First-principles data

compound; symmetry; functional; remark; result; expt.
dolomite CaMg(CO3)2; -; HSE06+D3; of the electrons alone, at long wavelengths; "refractive index n 1.61; double refraction 0.165"; refractive index = 1.626 (dolomite, single crystal, at 589 nm, mean of the principal indices), size of the birefringence = 0.179 (dolomite, at 589 nm, uniaxial negative)
Heusler Ni2HfSn; -; r²SCAN+rVV10, corrected for spin-orbit coupling; -; enthalpy of formation -0.51 eV/atom; -
BiTeI; P3m1, no. 156; HSE06+D3; of the electrons alone, at long wavelengths; "refractive index n 3.44; double refraction 0.618"; -
antifluorite K2Se; -; r²SCAN-L; -; enthalpy of formation -1.24 eV/atom; formation enthalpy = -395 kJ/mol (298 K)
URu2Si2; I4/mmm; HSE06+D3; -; V/N 15.8 Å3/atom; volume = 17.16 Å³/atom (diffraction)
Sc5Si3; P63/mcm, no. 193; revPBE+D3; -; V/N 18.6 Å3/atom; -
rutile MgF2; P42/mnm; BLYP; of the electrons alone, at long wavelengths; "refractive index n 1.41; double refraction 0.0139"; refractive index = 1.378 (at 1000 nm, Kodak Irtran 1), size of the birefringence = 0.012 (single crystal, at 589.3 nm)
delafossite LaCuO2; R-3m; AM05; without LO-TO splitting; highest phonon wavenumber at q = 0 (without LO–TO splitting) 644 cm-1; highest zone-centre phonon = 652 cm⁻¹ (3-layer polytype, powder, Raman)
TmAu2; I4/mmm, no. 139; rev-vdW-DF2; -; "lattice parameter a 3.669 Å; c 8.925 Å"; a = 3.648, c = 8.9 Å (MoSi2 type)
Yb2CdS4 thiospinel; -; optB86b-vdW; -; computed VBM–CBM gap 0.00 eV; band gap = 2.4 eV (powder, 300 K, optical)
ScCu2; I4/mmm, no. 139; BLYP; -; V/N 16.0 Å3/atom; -
SrAl2O4; P21, no. 4; rev-vdW-DF2; -; "lattice parameter a 5.193 Å; lattice parameter b 8.833 Å; c 8.440 Å; unit cell parameter beta 93.59 °"; a = 8.444, b = 8.822, c = 5.16 Å (298 K, powder diffraction, on the paper's own axes)
CsLaP4O12; P21, no. 4; HSE06+D3; -; computed smallest valence-to-conduction band separation at the same k-point 7.26 eV; -
B2 ScRu; Pm-3m, no. 221; vdW-DF3-opt2; -; lattice parameter a 3.182 Å; a = 3.203 Å (diffraction)
Fe2SiO4; Pnma, no. 62; MS2; -; enthalpy of formation -1.82 eV/atom; formation enthalpy = -1477.7 kJ/mol (fayalite, 298 K)
chalcopyrite AgAlTe2; -; r2SCAN; -; enthalpy of formation -0.44 eV/atom; -